Within PBEsol, Sr2H2ClBr (P4mm) (+1.6% uniaxial deformation along [100]) is found to have a cell length c of 7.008 Å, a density of 4.038 g/cc, an avg. NN distance rNN of 2.683 Å, a shortest H–neighbor distance in the first coordination shell of 2.454 Å and a distance from H to its farthest first-shell neighbor of 2.501 Å.
Within PBE, PtPd2 (I4/mmm) (-2% uniaxial deformation along [100]) is found to have a cell length c of 12.03 Å, a density of 14.77 g/cc, an avg. NN distance rNN of 2.732 Å, a shortest Pt–neighbor distance in the first coordination shell of 2.732 Å, a distance from Pt to its farthest first-shell neighbor of 2.799 Å and an average lateral strain of 0.738 %.
Ga3AlN4 (P3m1) ((10-10)-plane biaxial strain: +2.4%) was studied in PBEsol, where its cell length c equals 10.53 Å, its density equals 5.268 g/cc, its avg. NN distance rNN equals 1.938 Å, its shortest N–neighbor distance in the first coordination shell equals 1.921 Å, its distance from N to its farthest first-shell neighbor equals 1.993 Å and its relative change in the (10-10) interplanar spacing equals -1.441 %.
NbRu3O8 (R-3) (-1.2% uniaxial deformation along [1-100]) was studied in PBE, where its cell length c equals 8.572 Å, its density equals 7.279 g/cc, its avg. NN distance rNN equals 2.009 Å, its shortest Nb–neighbor distance in the first coordination shell equals 2.023 Å, its distance from Nb to its farthest first-shell neighbor equals 2.037 Å and its average lateral strain equals 0.383 %.
Within PBEsol, Sn3GeTe4 (R3m) ((10-10)-plane biaxial strain: -2.4%) is found to have a cell length c of 10.57 Å, a density of 6.682 g/cc, an avg. NN distance rNN of 2.955 Å, a shortest Te–neighbor distance in the first coordination shell of 2.871 Å, a distance from Te to its farthest first-shell neighbor of 3.324 Å and a relative change in the (10-10) interplanar spacing of 2.174 %.
Within PBEsol, Ta3V3GaGe (R3) ((10-10)-plane biaxial strain: +0.75%) is found to have a cell length c of 8.517 Å, a density of 11.52 g/cc, an avg. NN distance rNN of 2.529 Å, a shortest V–neighbor distance in the first coordination shell of 2.452 Å, a distance from V to its farthest first-shell neighbor of 3.148 Å and a relative change in the (10-10) interplanar spacing of -1.134 %.
GeSiO4 (I-4) ((110)-plane biaxial strain: +0.75%) was studied in PBE, where its cell length c equals 7.574 Å, its density equals 2.838 g/cc, its avg. NN distance rNN equals 1.668 Å, its shortest Ge–neighbor distance in the first coordination shell equals 1.771 Å, its distance from Ge to its farthest first-shell neighbor equals 1.771 Å and its relative change in the (110) interplanar spacing equals -0.457 %.
Within r2SCAN, In4PAs3 (R3m) (-2.4% uniaxial deformation along [11-20]) is found to have a cell length c of 42.16 Å, a density of 5.401 g/cc, an avg. NN distance rNN of 2.598 Å, a shortest P–neighbor distance in the first coordination shell of 2.560 Å, a distance from P to its farthest first-shell neighbor of 2.598 Å and an average lateral strain of 0.646 %.
PbFCl-type NdOCl (+0.5% uniaxial deformation along [100]) was studied in PBEsol, where its cell length c equals 6.684 Å, its density equals 6.183 g/cc, its avg. NN distance rNN equals 2.549 Å, its shortest Cl–neighbor distance in the first coordination shell equals 3.056 Å, its distance from Cl to its farthest first-shell neighbor equals 3.977 Å and its average lateral strain equals -0.155 %. When unstrained NdOCl (P4/nmm) is measured, a = 4.024, c = 6.774 Å (295 K, powder X-ray diffraction).
Within PBEsol, Ta3AlC2 (P6_3/mmc) ((10-10)-plane biaxial strain: +1.5%) is found to have a cell length c of 19.43 Å, a density of 12.30 g/cc, an avg. NN distance rNN of 2.299 Å, a shortest Al–neighbor distance in the first coordination shell of 2.887 Å, a distance from Al to its farthest first-shell neighbor of 3.122 Å and a relative change in the (10-10) interplanar spacing of -0.776 %. When unstrained Ta3AlC2 (MAX phase, P63/mmc) is measured, a = 3.09, c = 19.15 Å. When unstrained Ta3AlC2 (P63/mmc) is measured, the density is 12.2 g/cm³ (theoretical density from lattice parameters).
Within PBEsol, 2H-ScCuO2 ((10-10)-plane biaxial strain: +1.2%) is found to have a cell length c of 11.42 Å, a density of 4.590 g/cc, an avg. NN distance rNN of 1.897 Å, a shortest O–neighbor distance in the first coordination shell of 1.828 Å, a distance from O to its farthest first-shell neighbor of 1.828 Å and a relative change in the (10-10) interplanar spacing of -0.977 %. Experimentally, unstrained ScCuO2 (P63/mmc) has a = 3.219, c = 11.404 Å (300 K, diffraction).
Ag2PdPbO4 (I-4m2) was studied in PBEsol (remark: doubtful), where its cell length c equals 10.40 Å.